Calculated properties

BaNiO3-type TiBaSe3; r2SCAN; theoretical band gap 0.00 eV [experiment: band gap 0.2 eV (polarised FTIR transmission)]
Ga3DyGe3 (R3, no. 146); r2SCAN (remark: 4f levels left out); theoretical band gap 0.00 eV
Ga2HgSe4 (I-42m, no. 121); HSEsol; theoretical band gap 1.60 eV [experiment: Ga2HgSe4 (defect chalcopyrite, I-4): band gap 1.95 eV (298 K)]
NaLi5O3 (R-3m); HSE06; theoretical band gap 1.47 eV
Fe3Ba2NaO9 (P63/mmc, no. 194); r²SCAN+U; theoretical band gap 0.63 eV
cubic perovskite BeRbH3; r2SCAN; theoretical band gap 0.55 eV
BaCaTc2O6 (R32); HSE06; theoretical band gap 2.73 eV
SrSi2O5 (Pmn21, no. 31); HSE06; theoretical band gap 6.55 eV
Ag2S (Cmcm, no. 63); r²SCAN+rVV10; theoretical band gap 1.07 eV [experiment: Ag2S (P21/c): band gap 1.0 eV (300 K)]
ZrMg2Br6 (P-3m1, no. 164); HSE06; theoretical band gap 0.00 eV
PtSnBr4Cl2 (P1); HSE06; theoretical band gap 1.88 eV
PdZnF6 (R-3, no. 148); HSE06; theoretical band gap 3.92 eV
La4I9Br3 (Pmm2, no. 25); HSE06; theoretical band gap 2.85 eV
Au2PtBr6 (C2/m, no. 12); r²SCAN+rVV10; theoretical band gap 0.68 eV
AlMg2BiS5 (P3m1, no. 156); DD-RSH-CAM with spin-orbit coupling; theoretical band gap 2.23 eV
Mn2KF6 (Fm-3m, no. 225); r²SCAN+U; theoretical band gap 0.00 eV
BaSrPtH6 (C2221); DD-r²SCANH with spin-orbit coupling; theoretical band gap 2.59 eV
PtTeCl (Pnma); HSEsol; theoretical band gap 1.05 eV
Ir2Co2Fe (P63/mmc, no. 194); r2SCAN; theoretical band gap 0.00 eV
NbSrO2N (Ima2, no. 46), spin-restricted; r²SCANh; theoretical band gap 2.62 eV [experiment: NbSrO2N (alloy, I4/mcm): band gap 1.9 eV (optical absorption edge)]
Hg3ICl (I4mm); HSE06; theoretical band gap 1.59 eV
PbFCl-type LaSF; HSE06; theoretical band gap 2.39 eV [experiment: optical gap 3.0 eV (tetragonal, PbFCl type, diffuse reflectance)]
BaPtF6 (R-3), start: r²SCAN; GW (G0W0@r²SCAN); theoretical band gap 6.73 eV
MgB2H8 (P-3m1, no. 164); vdW-DF-cx; theoretical band gap 4.67 eV